Computed values

Compound	Symmetry	Method	Remark	Formation enthalpy [eV atom⁻¹]	lab value
KInO2	R-3m	DFT (LDA)	doubtful: it includes the strain energy of another functional's geometry	-1.89	-
Cs₅HBrF₃	Cm, #8	DFT-r2SCAN	-	-2.15	-
Rb2InBiI6	R3	DFT-HSE06	-	-1.06	-
SnGeSi<sub>4</sub>	Cm	r2SCAN+rVV10	doubtful: it includes the strain energy of another functional's geometry	0.06	-
Hf<sub>2</sub>TaNb<sub>3</sub>N<sub>6</sub>	R32	DFT-PBEsol	-	-1.46	-
HfPd	Cmcm	AM05	-	-0.68	formation enthalpy = -134.8 kJ/mol (high-temperature mixing calorimetry at 1400 K)
VIr5	P4/mmm	MACE-MPA-0 (machine-learned potential)	-	-0.17	-
ReCu<sub>4</sub>In	F-43m	DFT-r2SCAN	-	0.35	-
CsRbH<sub>4</sub>N<sub>2</sub>	Pm	DFT-r2SCAN	-	-0.40	-
RbBC	P6<sub>3</sub>/mmc	DFT-r2SCAN	-	0.35	-
In<sub>4</sub>AlPAs<sub>4</sub>	I-4m2	DFT (LDA)	doubtful: it includes the strain energy of another functional's geometry	-0.24	-
Sr<sub>2</sub>ZnO<sub>2</sub>I<sub>2</sub>	C2/m	DFT-r2SCAN	-	-2.26	-
AgInSb	P4/nmm	OFR2	-	0.05	-
La<sub>2</sub>Cu<sub>2</sub>Zn	Immm	BLYP	doubtful: it includes the strain energy of another functional's geometry	-0.25	-
TaNb<sub>3</sub>C<sub>2</sub>N<sub>2</sub>	P-6m2	SCAN	doubtful: it includes the strain energy of another functional's geometry	-0.94	-
famatinite-type In<sub>0.75</sub>Ga<sub>0.25</sub>As	-	DFT-r2SCAN	-	-0.40	-
HgIn4As4Te	R3m	mBEEF	doubtful: it includes the strain energy of another functional's geometry	-0.30	-
Si<sub>6</sub>CSn<sub>3</sub>Ge<sub>2</sub>	C2	DFT-r2SCAN	-	0.26	-
MgRu2Al3	P4/mmm	PET-OMAD-S (machine-learned potential)	-	-0.50	-
Zn<sub>3</sub>PtGa<sub>4</sub>	P4/mmm	DFT-PBEsol	-	-0.08	-
calcium magnesium oxide (CaMgO<sub>2</sub>)	P4/nmm	DFT-HSE06	-	-2.70	-
HfTiS4	Imma	PET-OMAD-S (machine-learned potential)	-	-1.46	-
ordered Ta<sub>1.5</sub>Nb<sub>1.5</sub>Pt	Pmm2	SOGGA	-	-0.43	-
Ti<sub>2</sub>ZrC	C2/m	DFT-PBEsol	-	-0.50	-
PbOsF<sub>6</sub>	R-3	DFT-PBEsol	-	-1.88	-
HfTi<sub>5</sub>N<sub>6</sub>	P-6m2	optB86b-vdW	-	-1.85	-
bismuth selenoiodide (BiSeI)	C2/m	HSE06+D3(BJ)	-	-0.62	BiSeI (Pnma): formation enthalpy = -102.7 kJ/mol (powder, 298 K, EMF of concentration cells)
ordered Sr<sub>0.5</sub>Ca<sub>0.5</sub>S<sub>3</sub>	P-4	BEEF-vdW	-	-1.07	-
BaMg<sub>2</sub>Au<sub>2</sub>	I4/mmm	AM05	-	-0.56	-
BaCd<sub>2</sub>F<sub>6</sub>	Immm	PET-MAD-S 1.6 (machine-learned potential)	-	-3.02	-
Ag<sub>8</sub>Ge	I4/mmm	optB88-vdW	doubtful: it includes the strain energy of another functional's geometry	0.04	-
Ta<sub>4</sub>AuC<sub>2</sub>P	P-6m2	DFT-PBEsol	-	-0.68	-